DFT results

SevenNet-l3i5 (machine-learned potential) run on In2GaAlO6 [P-6m2], external pressure of 8 GPa (remark: without LO-TO splitting) finished: top optical phonon = 714 cm-1
DFT (PBE) run on BiAlPAs [Pmm2], external pressure of 2 GPa (remark: doubtful) finished: density of states within about 0.2 eV of the Fermi level = 0.184 states/eV per atom
DFT (r2SCAN) run on RbV3TaO9 [Pmn2_1] finished: net moment = 0.2 μB/atom
DFT (LDA) run on TiWN2 [R-3m], external pressure of 3 GPa finished: density of states within about 0.2 eV of the Fermi level = 0.518 states/eV per atom, mean Fermi velocity = 6.102 10⁵ m/s
MACE-MPA-0 (machine-learned potential) run on Cs4SnTeS3 [Cm], Cm ordered phase, 50% dissimilar pairs finished: volume = 47 Å³/atom
DFT (PBEsol) run on PtPd2Ni5Si8 [Pm], -1.5% biaxial strain in the (100) plane finished: longest distance from Pt to its first shell of neighbours = 2.792 Å, strain normal to the (100) plane = 1.398 %
hybrid DFT (HSE06) run on zincblende GaAs [F-43m] finished: computed band gap = 1.0 eV; vs experiment: band gap 1.43 eV (sphalerite, at Γ)
MACE-MPA-0 (machine-learned potential) run on VGe3 [Pm-3n], uniaxial strain ε = +2.4% along [111] finished: energy relative to the unstrained cell = 2.588 meV/atom, uniaxial stress, positive in tension = 2.392 GPa
DFT (PBE) run on MgCdTe2 [R3m] finished: hole mass (harmonic mean over directions) = 0.268 m_e
DFT (PBE) run on InAl2 [P-3m1] finished: bulk modulus = 53 GPa
PET-OMat-S (machine-learned potential) run on Sr2FeVO6 [P4/mmm] finished: shear modulus (Hill average) = 88.46 GPa, Young's modulus (Hill average) = 219.2 GPa, elastic constant C11 = 251.6 GPa, elastic constant C12 = 82.67 GPa, elastic constant C13 = 91.98 GPa, elastic constant C33 = 224.0 GPa
DFT (PBE) run on InCu7O4 [C2/m], biaxial ε∥ = +2.25%, (001) plane finished: volume = 15 Å³/atom
DFT (r2SCAN) run on CdZnSe2 [P3m1], using the CdZnS2 cell parameters finished: computed smallest direct gap = 1.530 eV; vs experiment: unstrained CdZnSe2 (alloy, F-43m): band gap 2.1 eV (experimental value quoted from Adachi's 2009 compilation)
vdW-DF-C09 run on Ba2InReO6 [Fm-3m] finished: density of states within about 0.2 eV of the Fermi level = 0.406 states/eV per atom, spin polarisation near the Fermi level = 99.39 %, largest spin moment on one atom = 1.339 μB
r²SCAN+D3(BJ)-ATM run on WMoO4 [P-6m2] finished: volume = 11 Å³/atom
rSCAN run on Li6AsO5Cl [F-43m], biaxial ε∥ = +0.75%, (001) plane finished: energy relative to the unstrained cell = 0.400 meV/atom, mean in-plane stress, positive in tension = 0.762 GPa
revTPSS run on NiAgAl2 [R-3m] finished: mean Fermi velocity = 7.476 10⁵ m/s
DFT (PBEsol) run on Fe7W [Im-3m] finished: volume = 12 Å³/atom
r²SCAN+rVV10 run on LiFeO2 [R3m] (remark: not the ground state) finished: net moment = 1.2 μB/atom
DFT (r2SCAN) run on RbC8 [Fddd] (remark: doubtful) finished: density of states within about 0.4 eV of the Fermi level = 0.175 states/eV per atom
PBE0@PBE run on BaSrHf2O6 [P4/mmm], +1.6% (110) biaxial strain, out-of-plane dimension fixed finished: computed smallest direct gap = 6.252 eV
r²SCAN+rVV10 run on ZnGeO2 [P4mm], external pressure of 1 GPa finished: hole mass (harmonic mean over directions) = 0.866 m_e
DFT (PBEsol) run on GeTa4C4Sn [Imm2] finished: density of states within about 0.2 eV of the Fermi level = 0.628 states/eV per atom
DFT (r2SCAN) run on ZnCuO2 [P4mm] (remark: doubtful: it includes the strain energy of another functional's geometry) finished: energy of formation = -0.9 eV/atom
PET-OMAD-S (machine-learned potential) run on SiC [Amm2] finished: volume = 11 Å³/atom; vs experiment: SiC (R3m): volume 10.35 Å³/atom (diffraction)
DFT (PBEsol) run on SnGe4SiN8 [Pm] finished: shortest distance from Ge to its first shell of neighbours = 1.802 Å, longest distance from Ge to its first shell of neighbours = 1.891 Å
AM05 run on rhombohedral BaTiO3, biaxial ε∥ = -1%, (0001) plane finished: mean electron mass = 1.04 m_e; vs experiment: unstrained BaTiO3 (P4mm): electron mass 6.5 m_e
DFT (PBE) run on InGaN2 [Cm] finished: mean electron mass = 0.05 m_e
DFT (PBEsol) run on Pb2GaNbO6 [P4/mmm] finished: lattice constant a = 3.972 Å, lattice constant c = 7.936 Å, density = 8.926 g/cm³, mean distance to the nearest neighbour = 2.109 Å, shortest distance from O to its first shell of neighbours = 1.965 Å, longest distance from O to its first shell of neighbours = 2.003 Å
DFT (PBEsol) run on vacancy-ordered double perovskite Cs2TeCl6 [Fm-3m], uniaxial strain ε = -0.5% along [110] finished: volume = 32 Å³/atom; vs experiment: unstrained Cs2TeCl6 (Fm-3m): volume 31.69 Å³/atom (diffraction)
MACE-MPA-0+D3(BJ) (machine-learned potential) run on Pb2ZrTiO6 [Pmm2] finished: lowest optical phonon at the zone centre (negative if imaginary) = 18.22 cm⁻¹
PBE+D3(BJ) run on Pt2SSe3 [P3m1], uniaxial strain ε = +2.4% along [11-20] (remark: doubtful) finished: density of states within about 0.2 eV of the Fermi level = 0.207 states/eV per atom